Sn3CdS4 (Pm-3m), biaxially strained by -0.8% in the (001) plane by PBEsol → volume 22.2 Å³ per atom
HfTiSe2Te2 (P-3m1) by r2SCAN+D3(BJ) → volume 25.7 Å³ per atom
TaNi2B4 (Immm), at 1.5 GPa by SOGGA → volume 8.4 Å³ per atom
CsRbCdFeH6 (P3m1) by r2SCAN → volume 16.3 Å³ per atom
PuZn2 (Fd-3m) by PBEsol → volume 17.8 Å³ per atom [measured: volume 19.47 Å³/atom (diffraction)]
MgHgZn2Se2S2 (Cm) by HSE06 → volume 23.7 Å³ per atom
YFe2GeP (I4mm), +1.2% strain applied along the [110] axis by r2SCAN → volume 14.8 Å³ per atom
Mg3PN3 (P6_3/mmc), at 1.5 GPa by PET-OMAD-S+D3(BJ) (machine-learned potential) → volume 12.6 Å³ per atom
Cu3AuSn6 (R-3m), -3% strain applied along the [0001] axis by PBEsol → volume 21.0 Å³ per atom
BaCaTaNbO6 (F-43m) by HISS+SOC → volume 13.1 Å³ per atom
V2CoGa (Immm) by PBEsol → volume 12.1 Å³ per atom
MgPb3S3Se (R3m) by r2SCAN → volume 25.0 Å³ per atom
PbMg3SeTe3 (Pmm2) by r2SCAN → volume 35.0 Å³ per atom
Sn5Pb3Si2 (Imm2), biaxially strained by -3% in the (010) plane by PBEsol → volume 32.3 Å³ per atom
Cd3Hg2Se4Te (R3m) by HISS+SOC → volume 29.6 Å³ per atom
NbW2B6 (R-3m) by rMS-RPBEl → volume 9.0 Å³ per atom